First-principles data

Al2Te2Se (Cc) was studied in HSE06, where its theoretical least direct gap equals 2.92 eV.

MgPb2Bi2 (Cmc21) was studied in r²SCAN+rVV10, where its energy of formation equals -0.07 eV per atom.

MgC4N2H4Cl2 (Cmmm) was studied in r2SCAN, where its energy of formation equals -0.51 eV per atom.

Within r2SCAN, Zr4BN3 (Pm-3m) is found to have a spread of the superconducting gap over the Fermi surface in r2SCAN, with any correction for spin-orbit coupling of 59 %, a London penetration depth without defects in r2SCAN, with any correction for spin-orbit coupling of 46 nm, a coherence length without defects in r2SCAN, with any correction for spin-orbit coupling of 120 nm, a product of λ and the phonons' mean square energy in r2SCAN, with any correction for spin-orbit coupling of 1058 meV², a logarithmic mean energy of the phonons that couple in r2SCAN, with any correction for spin-orbit coupling of 31.6 meV and a thermodynamic critical field at 0 K of 46 mT.

Within r²SCAN+rVV10, HgCd2S3 (Cmc21) is found to have a volume of 25.2 Å³ per atom.

Within r2SCAN, Zr3N2 (R-3c) is found to have a bulk modulus of 206 GPa.

La3BiO6 (Cmcm) (temperature: 300) was studied in HSE06, where its lattice thermal conductivity in its best direction at 300 K by the Boltzmann equation in HSE06 equals 5.36 W/(m K), its mean lattice thermal conductivity with one isotope of each element at 300 K by the Boltzmann equation in HSE06 equals 3.81 W/(m K), its share of the heat-carrying phonons' scattering that is by four-phonon collisions at 300 K by the Boltzmann equation in HSE06 equals 4.4 %, its free path beyond which half of the heat is carried at 300 K by the Boltzmann equation in HSE06 equals 46.5 nm, its lattice thermal conductivity along a at 300 K by the Boltzmann equation in HSE06 equals 3.67 W/(m K) and its lattice thermal conductivity along b at 300 K by the Boltzmann equation in HSE06 equals 2.39 W/(m K).

Hf4GaGe (I422) was studied in r2SCAN, where its plasma energy in r2SCAN equals 3.58 eV, its resistivity at 300 K of a square wire 8 nm wide in r2SCAN equals 27.8 μΩ cm, its phonon-limited resistivity at 77 K by Ziman's formula in r2SCAN equals 5.51 μΩ cm, its Drude lifetime of the electrons at 300 K in r2SCAN equals 12.2 fs, its rise of the phonon-limited resistivity with temperature at 300 K in r2SCAN equals 0.354 % per K and its ratio of the highest to the lowest resistivity by direction in r2SCAN equals 2.24.

Within strained cells' levels (r²SCAN, without spin-orbit coupling), SrSnS3 (Pnma) is found to have a holes' deformation potential of 1.1 eV.

Within r2SCAN, η-Hf3N2 is found to have a volume of 13.9 Å³ per atom.

Within B3LYP, paraelectric LiNbO3 is found to have a theoretical least direct gap of 4.35 eV, a theoretical band gap with spin-orbit coupling of 4.23 eV, a density of 4.57 g/cm³ and an energy above competing phases of 29 meV/atom. When LiNbO3 (R3c) is measured, the smallest direct gap is 4.0 eV (single crystal, 298 K, direct transition) and the band gap is 3.97 eV (optical absorption edge). When LiNbO3 (trigonal 3m, R3c) is measured, the density is 4.64 g/cm³ (single crystal).

Within full matrix elements in PBEsol, on HSE06's bands, RbNbO3 (P4mm) is found to have a hole mobility from full matrix elements of 4.5 cm²/(V s).

MgZr4N5 (C2/m) was studied in r2SCAN, where its energy of formation equals -1.81 eV per atom.

Within r2SCAN, LaIn4 (Cmmm) is found to have a shear modulus of 22 GPa and a Young's modulus of 57 GPa.

HfSnO4 (Cmmm) was studied in DD-r²SCANH with spin-orbit coupling, where its theoretical band gap equals 5.21 eV.

Within r2SCAN, LaCoSiN (P4/nmm) is found to have a mean ε2 of the transitions between bands from 800 to 2500 nm of 13.0, a mean absorption of a small sphere in water from 700 to 1350 nm of 10.5 μm² per μm³ and a mean absorption of a small sphere in water from 400 to 700 nm of 19.7 μm² per μm³.

AlTi3N2 (P63/mmc) was studied in r2SCAN, where its phonon-limited resistivity at 300 K along the best direction in r2SCAN equals 61.36 μΩ cm.

Within r²SCAN+rVV10, Nb2Se9 (P-1) is found to have a lattice thermal conductivity in its best direction at 300 K by the Boltzmann equation in r2SCAN of 2.91 W/(m K).

CaRh2B2 (Fddd) was studied in r2SCAN, where its bulk modulus equals 162 GPa.

Within r²SCAN+rVV10, the (010) surface plane of Tb5SnTe5 (C2/m) is found to have a work function of 3.69 eV.

Within r²SCANh, HgWO4 (C2/c) is found to have a net moment of 0.00 μB per atom.

Within r2SCAN, the (0001) surface of Ca3Al2O6 (R-3) (remark: perhaps lowered by a distortion) is found to have a surface energy of 1.29 J/m².

Within Boltzmann equation in the hybrid HSE06, Sr2ScSbO6 (P21/c) is found to have a share of the lattice thermal conductivity that is tunnelling between modes at 300 K by the Boltzmann equation in HSE06 of 14.00 %, a ratio of the best direction's lattice thermal conductivity to the worst's at 300 K by the Boltzmann equation in HSE06 of 1.09, a lattice thermal conductivity in its worst direction at 300 K by the Boltzmann equation in HSE06 of 3.51 W/(m K), a mean width of the phonons, as a share of their frequency, at 300 K by the Boltzmann equation in HSE06 of 2.50 % and a mean lattice thermal conductivity in HSE06 at 300 K of 3.63 W/(m K).

InAsSe (Pnma) was studied in Boltzmann equation in r²SCAN+rVV10 (remark: relaxed again to a c axis 7% shorter than its try's), where its share of the lattice thermal conductivity that is tunnelling between modes at 300 K by the Boltzmann equation in r2SCAN equals 1.42 % and its mean width of the phonons, as a share of their frequency, at 300 K by the Boltzmann equation in r2SCAN equals 1.38 %.